Calculated properties

With GFN1-xTB (tight binding), we obtain for Ge1 Si2 Sn1 [P-4m2, no. 115] (+2% equibiaxial strain in (001), other strain components zero) an elastic strain energy of 9.609 meV atom⁻¹ and an avg. in-plane stress (+ = tension) of 2.914 GPa. Calculations on LuH2 (lutetium dihydride) [Fm-3m, no. 225] (keeping the LaH2 lattice) with DFT-r2SCAN yield an electronic DOS in a window of about ±0.2 eV centered on the Fermi energy of 0.243 states/eV per atom, an average vF of 6.504 10⁵ m/s, a Hill shear modulus of 24.11 GPa, a polycrystalline Young's modulus (Hill) of 44.83 GPa, an elastic tensor component C11 of 54.07 GPa and an elastic tensor component C12 of -7.39 GPa. With DFT-PBEsol, we obtain for Ag1 Au1 In1 Sn1 [P3m1, no. 156] a formation energy from the elements of -0.14 eV atom⁻¹. With DFT-PBEsol, we obtain for B2 In1 N2 P1 [I-4m2, no. 119] an elastic tensor component C44 of 128.2 GPa, a polycrystalline Poisson's ratio ν (Hill average) of 0.241, a Vickers hardness predicted by an empirical model of 17.83 GPa, a vL (polycrystal) of 8.261 km s⁻¹, a transverse acoustic velocity vT in polycrystalline form of 4.826 km s⁻¹ and a ΘD (elastic) of 723.9 K. With DFT-PBEsol, we obtain for TiTa3Al2C2 [P3m1] a compression modulus of 191 GPa. Calculations on CdO (cadmium oxide) [Fm-3m, no. 225] (biaxially strained by +1.5% in the (111) plane) with DFT-PBEsol yield an elastic strain energy of 3.504 meV atom⁻¹ and an avg. in-plane stress (+ = tension) of 2.859 GPa. Calculations on calcite calcium carbonate [R-3c, no. 167] with rSCAN yield an electron band mass of 1.90 m_0. With DFT-PBEsol, we obtain for 4H-Ag [P63/mmc] a unit-cell parameter a of 2.854 Å, a unit-cell parameter c of 9.446 Å, a theoretical density of 10.76 g/cm³, an average distance from each atom to its closest neighbor of 2.854 Å, a min. Ag–1NN distance of 2.854 Å and a distance from Ag to its farthest first-shell neighbor of 2.879 Å. Experiment gives it a = 2.886, c = 10 Å (diffraction). Experiment gives Ag (cubic close-packed, Fm-3m) a density of 10.5 g/cm³. Calculations on Ga1 N2 Y1 [P-4m2, no. 115] with PBE0@PBE yield a computed Eg of 2.24 eV. With DFT-PBEsol, we obtain for Al2 Ni1 Ru1 [P4/mmm, no. 123] a compression modulus of 192 GPa. Calculations on NaNbO2 [P63/mmc] with PBE0@PBE yield a computed Eg of 2.89 eV. With GFN1-xTB (tight binding), we obtain for lonsdaleite silicon (biaxially strained by -3% in the (10-10) plane) an elastic strain energy of 22.54 meV atom⁻¹ and an avg. in-plane stress (+ = tension) of -5.603 GPa.